Calculated properties

Calculations on a neutral In vacancy defect (VIn) in rocksalt InN in Fm-3m, No. 225 (supercell of 32 atoms) with DFT (PBEsol) (remark: doubtful: the moment doesn't fit the electron count, so bands are partly filled on this k-mesh) yield a total spin moment per cell of 2.552 μ_B and a maximum local spin moment of 0.168 μ_B.

With HSE06@PBE, we obtain for the (100) surface of β-Ga2O3 in C2/m (6.0 Å film) an ionization potential (IP) of 8.3 eV.

Calculations on Cl incorporated on the O sublattice (ClO) (site 1 of 2) in rhombohedral ScBi$_{2}$FeO$_{6}$ in R3, No. 146 (doped with 4.17% chlorine) with HSEsol (remark: not the ground state) yield a theoretical widest DOS gap near the Fermi level E$_{F}$ of 1.500 eV, a theoretical energy gap between occupied and unoccupied states of 0.604 eV, a total spin moment per cell of 19 μ_B and a maximum local spin moment of 3.890 μ_B.

With r2SCAN+rVV10, we obtain for ZnAlCrS4 in Imma a magnetic moment per atom of 0.4 μ_B/atom.

Calculations on the (111) cubic AcH$_{2}$ surface in Fm-3m, No. 225 (t$_{film}$ = 10.1 Å) with r2SCAN+rVV10 yield a work function of 2.4 eV.

Calculations on a 2D sheet of tetragonal RuPd$_{4}$AlI$_{2}$ in I4/mmm, No. 139 (1 layer thick) with DFT (LDA) yield a work function of 4.9 eV.

Calculations on a (010) film of Pt2GeSi (about 12 Å thick (on the ordered crystal's own axes), with Pd for the outermost Ge) with DFT (PBEsol) yield an average nearest-neighbor distance of 2.376 Å, a vertical height h between the lowest and highest atoms of 10.51 Å and a distance from a substituent to the closest unsubstituted atom of the slab of 2.415 Å.

With DFT (PBEsol), we obtain for monoclinic ordered AlSb$_{0.4}$As$_{0.6}$ in Cm, No. 8 a directional harmonic mean hole mass ⟨1/m$_{h}$*⟩⁻¹ of 0.319 m₀.

With DFT (PBE), we obtain for the (110) cubic BN surface (t$_{film}$ = 5.1 Å) a theoretical direct band gap of 3.295 eV. In the lab, BN (hexagonal (h-BN), P63/mmc) shows a smallest direct gap of 6.45 eV (film, doped, 300 K, photocurrent excitation spectroscopy).

Calculations on the (11-20) rhombohedral Sc$_{2}$CSe surface in R-3m, No. 166 (t$_{film}$ = 5.3 Å) with revPBE (remark: doubtful: it includes the strain energy of another functional's geometry) yield an E$_{surf}$ of 1.5 J/m².

With DFT (PBEsol), we obtain for TiO$_{2}$(B) a closest atom–atom distance of 1.768 Å.

With DFT (PBEsol), we obtain for Al incorporated on the Ge sublattice (AlGe) (next to 1 Au, 3 Pt and 6 Zn) in rhombohedral PtAuZn$_{2}$Ge$_{2}$ in R3m, No. 160 (1 out of 8) a cell parameter a of 4.202 Å, a c-axis lattice parameter of 20.98 Å, an avg. dopant–NN distance (10 neighbors) of 2.801 Å and a change in average atomic volume of -0.469 %.

With hybrid DFT (HSE06), we obtain for a neutral Li vacancy defect (VLi) (4-fold site) in monoclinic LiH$_{2}$N in C2, No. 5 (supercell of 32 atoms) a theoretical widest DOS gap near the Fermi level E$_{F}$ of 3.783 eV, a theoretical energy gap between occupied and unoccupied states of 0.128 eV, a total spin moment per cell of 1 μ_B and a maximum local spin moment of 0.196 μ_B.

With DFT (r2SCAN), we obtain for a 2D sheet of ordered GaTe$_{0.25}$Se$_{0.25}$S$_{0.5}$ (remark: doubtful) an ionization potential (IP) of 5.8 eV.

With hybrid DFT (HSE06), we obtain for tetragonal Na$_{2}$Li$_{4}$CdCl$_{8}$ in I4/mmm, No. 139 (remark: doubtful: it includes the strain energy of another functional's geometry) a mixing energy relative to Na$_{6}$CdCl$_{8}$ and Li$_{6}$CdCl$_{8}$ in the Fm-3m structure of 23.39 meV atom⁻¹.

Calculations on monoclinic FeNiB$_{2}$ in P2$_{1}$/m, No. 11 with DFT (PBEsol) yield a density of states N(E) averaged over approximately E$_{F}$ ± 0.2 eV of 0.401 states/eV per atom.

Calculations on the (100) monoclinic Ru$_{3}$Co$_{4}$ surface in C2/m, No. 12 (t$_{film}$ = 4.1 Å) with DFT (PBE) (remark: doubtful: it includes the strain energy of another functional's geometry) yield an E$_{surf}$ of 2.7 J/m².

With DFT (LDA), we obtain for tetragonal In$_{4}$PbTe$_{3}$ in I4/mcm, No. 140 (remark: doubtful: it includes the strain energy of another functional's geometry) an E$_{form}$ of -0.2 eV/atom.

With DFT (r2SCAN), we obtain for the (010) orthorhombic IrMoO$_{5}$ surface in Amm2, No. 38 (t$_{film}$ = 5.9 Å) (remark: doubtful: it includes the strain energy of another functional's geometry) an E$_{surf}$ of 0.9 J/m².

Calculations on Zn substituting for In (next to 4 As) in In2GaPAs2 in Imm2 (1 in 10) with DFT (PBE) yield a substitution energy E$_{sub}$ of 0.4 eV.

Calculations on rhombohedral ZnSiN$_{2}$ in R-3m, No. 166 with DFT (PBE) yield a cell parameter a of 2.847 Å, a c-axis lattice parameter of 15.05 Å, a mass density of 5.727 g/cm3, an average nearest-neighbor distance of 2.005 Å and a closest atom–atom distance of 1.933 Å.

With DFT (PBEsol), we obtain for hexagonal AgAuIn$_{2}$O$_{4}$ in P-6m2, No. 187 a lowest ω$_{opt}$(Γ) (< 0 if imaginary) of 31.42 1/cm.

Calculations on a neutral Sc-on-Bi antisite (site 2 of 2) in ScBi2AlO6 in R3 (30-atom cell, from the pure elements) with LAK (remark: doubtful: it includes the strain energy of another functional's geometry) yield an E$_{form}$ of -5.4 eV.

With DFT (PBE), we obtain for the HT-LCO(11-20) surface (thickness t = 4.3 Å) an average nearest-neighbor distance of 1.886 Å, a slab thickness between the outermost nuclei of 2.777 Å and a closest atom–atom distance of 1.810 Å.

With DFT (PBEsol), we obtain for the (001) monoclinic CoNiAl$_{2}$ surface in P2$_{1}$, No. 4 (t$_{film}$ = 9.1 Å) an E$_{surf}$ of 2.7 J/m².

Calculations on the (110) surface of ZnTe in F-43m (13.1 Å film) with DFT (PBEsol) (remark: doubtful: it includes the strain energy of another functional's geometry) yield an E$_{surf}$ of 0.3 J/m². When it is measured, the surface energy is 0.56 J/m² ((110) face, fracture energy, fracture experiments).

With PBE+D3(BJ), we obtain for a 2D sheet of monoclinic Ga$_{3}$SeS$_{2}$ in C2/m, No. 12 (1 layer thick) an average nearest-neighbor distance of 2.369 Å, a vertical height h between the lowest and highest atoms of 4.921 Å, a cell parameter a of 3.665 Å and a lattice parameter b of 19.00 Å.

With DFT (LDA), we obtain for a neutral C antisite on the Si site (CSi) (next to 4 Ge) in trigonal Ge$_{5}$Si$_{2}$C in P3m1, No. 156 (biaxial ε$_{∥}$ = -0.5%, (0001) plane in the ordered lattice's basis, cell size 32 atoms) a mean outward relaxation of the nearest neighbours around the defect of -0.266 Å and a max. displacement of host atoms of 0.356 Å.

With rev-vdW-DF2, we obtain for monoclinic Sn$_{3}$PtSe$_{8}$ in C2/m, No. 12 an E$_{form}$ of -0.4 eV/atom.

With DFT (PBE), we obtain for trigonal ordered GaP$_{0.25}$As$_{0.25}$Sb$_{0.5}$ in P3m1, No. 156 a theoretical energy gap between occupied and unoccupied states of 0.000 eV.

Calculations on a 2D sheet of α-GeSe (3-layer) with rev-vdW-DF2 yield a theoretical band-gap energy of 0.9 eV. As measured, GeSe (Pnma) has a band gap of 1.26 eV (nanostructure, 4 layers, diffuse reflectance).

Calculations on the (010) monoclinic ordered Mg$_{0.4}$Cd$_{0.2}$Hg$_{0.4}$S$_{0.4}$Te$_{0.6}$ surface in Cm, No. 8 (t$_{film}$ = 4.4 Å) with DFT (LDA) yield an ionization potential (IP) of 5.9 eV.